Computed values

At the SevenNet-l3i5 (machine-learned potential) level, manganese carbodiimide (space group No. 187) shows a bulk modulus of 64 GPa.

According to rev-vdW-DF2, SnO (space group Pmn21) has a bulk modulus of 20 GPa. In experiments on SnO (P4/nmm), the bulk modulus is 35 GPa.

According to r2SCAN+rVV10, WAu2S4 (space group No. 121) has a bulk modulus of 33 GPa.

At the MACE-MPA-0 (machine-learned potential) level, AlCd3Pt4 (space group No. 139) shows a bulk modulus of 149 GPa.

At the HSE06 level, NiFeZr4 (space group No. 97) shows a bulk modulus of 125 GPa.

According to HSE06, Hf3Pt5 (space group Pbam) has a bulk modulus of 208 GPa.

At the PET-OMat-S (machine-learned potential) level, CrFe5Al2 (space group I4/mmm) shows a bulk modulus of 164 GPa.

According to AFQMC, SrS (space group Pm-3m) (at 4.5 GPa) has a bulk modulus of 78 GPa. Experimentally, SrS (Fm-3m) at ambient pressure has a bulk modulus of 58 GPa.

At the GFN1-xTB (tight binding) level, In4NP2As (space group No. 6) shows a bulk modulus of 62 GPa.

At the PET-OMat-S (machine-learned potential) level, Ti5MnRh4 (space group P4/mmm) shows a bulk modulus of 181 GPa.

At the r2SCAN level, AlCd2CuTe4 (space group No. 121) shows a bulk modulus of 47 GPa.

According to PET-OMat-S (machine-learned potential), Al2Ag4Y3 (space group No. 12) has a bulk modulus of 67 GPa.

At the MACE-MPA-0 (machine-learned potential) level, CaRhIn (space group Pnma) shows a bulk modulus of 64 GPa.

At the SevenNet-l3i5 (machine-learned potential) level, NiFe3Zr2 (space group No. 166) (remark: not the ground state) shows a bulk modulus of 134 GPa.

At the SevenNet-l3i5+D3(BJ) (machine-learned potential) level, Al2ZnGeO6 (space group No. 164) shows a bulk modulus of 91 GPa.

At the HSE06 level, SnAu6Pd (space group No. 139) shows a bulk modulus of 139 GPa.

According to Stillinger-Weber (force field), Zn2Hg2CdTe5 (space group No. 160) has a bulk modulus of 47 GPa.

According to PBEsol, MnCoGa (space group I4mm) has a bulk modulus of 113 GPa.

According to PET-OMat-S (machine-learned potential), Al8Ni2Rh4IrAg (space group No. 44) has a bulk modulus of 169 GPa.

According to SevenNet-l3i5+D3(BJ) (machine-learned potential), Sr4PSbICl (space group P1) has a bulk modulus of 28 GPa.

At the PBEsol level, Ir2Ta (space group No. 227) (at the lattice parameters of TaCo2) shows a bulk modulus of 886 GPa.

At the HSE06 level, PbSi4O9 (space group No. 5) shows a bulk modulus of 145 GPa.

At the PBEsol level, lithium orthoniobate (space group No. 139) shows a bulk modulus of 116 GPa.

According to r2SCAN, PdGe2 (space group No. 64) has a bulk modulus of 116 GPa.

At the PBEsol level, aluminum niobate (space group No. 63) (at the lattice parameters of AlVO4) shows a bulk modulus of 117 GPa.

According to PET-OMat-S (machine-learned potential), PtCu6Ga (space group P-6m2) has a bulk modulus of 144 GPa.

According to PBEsol, YIrIn (space group C2/m) (on the lattice of YCoIn) has a bulk modulus of 115 GPa.

At the HSE06 level, Al2CaTe4 (space group No. 97) shows a bulk modulus of 28 GPa.

According to MACE-MPA-0 (machine-learned potential), SnPtNi6 (space group P4/mmm) has a bulk modulus of 188 GPa.

According to PET-MAD-S 1.6 (machine-learned potential), ordered Cd0.8Zn0.2S (space group No. 160) has a bulk modulus of 61 GPa.

At the MACE-MPA-0 (machine-learned potential) level, Ni6RhMn (space group No. 69) shows a bulk modulus of 193 GPa.

At the r2SCAN level, niobium arsenide (space group No. 109) shows a bulk modulus of 171 GPa. In experiments on it, the bulk modulus is 180 GPa (tetragonal, high-pressure XRD).